Ba2ScTaO6 (Amm2), neutral O self-interstitial, 30 atoms/cell
functional: HSE12s
remark: doubtful: the cells may differ in a second way, such as a distortion that only some of them made, so their differences needn't come from the stated change
theoretical widest gap near the Fermi level: 2.860 eV
theoretical gap between filled and empty levels: 2.860 eV
lab value: undoped Ba2ScTaO6 (Fm-3m): band gap = 4.66 eV (powder, diffuse reflectance)

GdSeO3Cl (Pnma)
functional: PBEsol+SOC
theoretical band gap: 2.94 eV